First-principles data

Ni2LaP2 (I4/mmm, #139) was studied in PBEsol (remark: without LO-TO splitting), where its highest phonon wavenumber at q = 0 (without LO–TO splitting) equals 331 1/cm.
In2ScYN4 (P4mm, #99) was studied in PET-OMat-S (machine-learned potential) (remark: without LO-TO splitting), where its highest phonon wavenumber at q = 0 (without LO–TO splitting) equals 594 1/cm.
FeSi-type AlPt was studied in PBEsol (remark: without LO-TO splitting), where its highest phonon wavenumber at q = 0 (without LO–TO splitting) equals 346 1/cm.
Ru2SrP2 (I4/mmm, #139) was studied in PBEsol (remark: without LO-TO splitting), where its highest phonon wavenumber at q = 0 (without LO–TO splitting) equals 384 1/cm.
Zn3V (Pm-3m, #221) (at 2 GPa) was studied in LDA (remark: without LO-TO splitting), where its highest phonon wavenumber at q = 0 (without LO–TO splitting) equals 295 1/cm.
Within PBEsol, hcp rhenium (P6_3/mmc, #194) (remark: without LO-TO splitting) is found to have a highest phonon wavenumber at q = 0 (without LO–TO splitting) of 115 1/cm.
Al5RhW2 (P4/mmm, #123) was studied in PET-OMat-S (machine-learned potential) (remark: without LO-TO splitting), where its highest phonon wavenumber at q = 0 (without LO–TO splitting) equals 357 1/cm.
Within SevenNet-0 (machine-learned potential), Ni3Mg2N (R-3m, #166) (remark: without LO-TO splitting) is found to have a highest phonon wavenumber at q = 0 (without LO–TO splitting) of 423 1/cm.
Within PBEsol, ordered Sc0.5In0.5N (P-4m2, #115) (remark: without LO-TO splitting) is found to have a highest phonon wavenumber at q = 0 (without LO–TO splitting) of 589 1/cm.
Within PBEsol, NaYS2 (R-3m) (on the lattice of NaInS2) (remark: without LO-TO splitting) is found to have a highest phonon wavenumber at q = 0 (without LO–TO splitting) of 295 1/cm. In experiments on unstrained NaYS2 (R-3m), the highest zone-centre phonon is 279 cm⁻¹ (powder, Raman).
Within PBEsol, hafnium diselenide (P2_1/c, #14) (remark: without LO-TO splitting) is found to have a highest phonon wavenumber at q = 0 (without LO–TO splitting) of 243 1/cm.
Within PBE, hexagonal close-packed zirconium (at 3 GPa) (remark: without LO-TO splitting) is found to have a highest phonon wavenumber at q = 0 (without LO–TO splitting) of 166 1/cm.
Within rev-vdW-DF2, CdCl2-type cadmium bromide (R-3m, #166) (+2.4% biaxial strain in the (0001) plane) (remark: without LO-TO splitting) is found to have a highest phonon wavenumber at q = 0 (without LO–TO splitting) of 148 1/cm.
Within PET-OMAD-S (machine-learned potential), AlCuPt (Imm2, #44) (remark: without LO-TO splitting) is found to have a highest phonon wavenumber at q = 0 (without LO–TO splitting) of 281 1/cm.
Within PET-MAD-S 1.6 (machine-learned potential), InAuPtSn (P3m1) (remark: without LO-TO splitting) is found to have a highest phonon wavenumber at q = 0 (without LO–TO splitting) of 168 1/cm.
MoW2Ta (Pmmm, #47) was studied in PET-OMAD-S (machine-learned potential) (remark: without LO-TO splitting), where its highest phonon wavenumber at q = 0 (without LO–TO splitting) equals 248 1/cm.
Within PET-OMat-S (machine-learned potential), Al2Ta3Ti3 (R32, #155) (remark: without LO-TO splitting) is found to have a highest phonon wavenumber at q = 0 (without LO–TO splitting) of 299 1/cm.
SrPb (Cmcm) was studied in PBEsol (remark: without LO-TO splitting), where its highest phonon wavenumber at q = 0 (without LO–TO splitting) equals 118 1/cm.
Mo3Nb2 (R-3m, #166) was studied in PET-OMat-S (machine-learned potential) (remark: without LO-TO splitting), where its highest phonon wavenumber at q = 0 (without LO–TO splitting) equals 240 1/cm.
Within LDA, AlIrRuTi (F-43m, #216) (remark: without LO-TO splitting) is found to have a highest phonon wavenumber at q = 0 (without LO–TO splitting) of 334 1/cm.
Within PET-OMAD-S (machine-learned potential), SrGa2 (P6/mmm) (remark: without LO-TO splitting) is found to have a highest phonon wavenumber at q = 0 (without LO–TO splitting) of 223 1/cm.
Within PBEsol, ZnHg2S3 (P3m1, #156) (remark: without LO-TO splitting) is found to have a highest phonon wavenumber at q = 0 (without LO–TO splitting) of 318 1/cm.
Within PET-OMAD-S (machine-learned potential), calcite-type cadmium carbonate (remark: without LO-TO splitting) is found to have a highest phonon wavenumber at q = 0 (without LO–TO splitting) of 1378 1/cm. As measured, it has a highest zone-centre phonon of 1393 cm⁻¹ (powder, Raman at ambient conditions).
Within optB88-vdW, niobium phosphide (P-6m2, #187) (remark: without LO-TO splitting) is found to have a highest phonon wavenumber at q = 0 (without LO–TO splitting) of 356 1/cm. When NbP (I41md) is measured, the highest zone-centre phonon is 391 cm⁻¹ (single crystal, Raman at room temperature).
Within PBEsol, MoP (P-6m2) (-0.5% uniaxial strain along [11-20]) (remark: without LO-TO splitting) is found to have a highest phonon wavenumber at q = 0 (without LO–TO splitting) of 413 1/cm. Experiment gives unstrained MoP (P-6m2) a highest zone-centre phonon of 409 cm⁻¹ (single crystal, Raman at room temperature).
ordered Ga0.75Al0.25P (P-4m2, #115) was studied in PET-OMAD-S (machine-learned potential) (remark: without LO-TO splitting), where its highest phonon wavenumber at q = 0 (without LO–TO splitting) equals 445 1/cm.
ordered Ta0.5Nb0.5C (P-6m2, #187) was studied in PBEsol (remark: without LO-TO splitting), where its highest phonon wavenumber at q = 0 (without LO–TO splitting) equals 693 1/cm.
beta1-ZnNi was studied in PBEsol (remark: without LO-TO splitting), where its highest phonon wavenumber at q = 0 (without LO–TO splitting) equals 267 1/cm.
ordered Cd0.5Zn0.5S (P-4m2, #115) (+2.4% biaxial strain in the (001) plane) was studied in PBE+D3(BJ) (remark: without LO-TO splitting), where its highest phonon wavenumber at q = 0 (without LO–TO splitting) equals 298 1/cm.
Within PBEsol, dolomite-type MgCdC2O6 (remark: without LO-TO splitting) is found to have a highest phonon wavenumber at q = 0 (without LO–TO splitting) of 1422 1/cm.
ordered Mg0.5Zn0.5Se (R-3m, #166) was studied in PBEsol (remark: without LO-TO splitting), where its highest phonon wavenumber at q = 0 (without LO–TO splitting) equals 269 1/cm.
HfSiS (P4/nmm) was studied in PBEsol (remark: without LO-TO splitting), where its highest phonon wavenumber at q = 0 (without LO–TO splitting) equals 380 1/cm.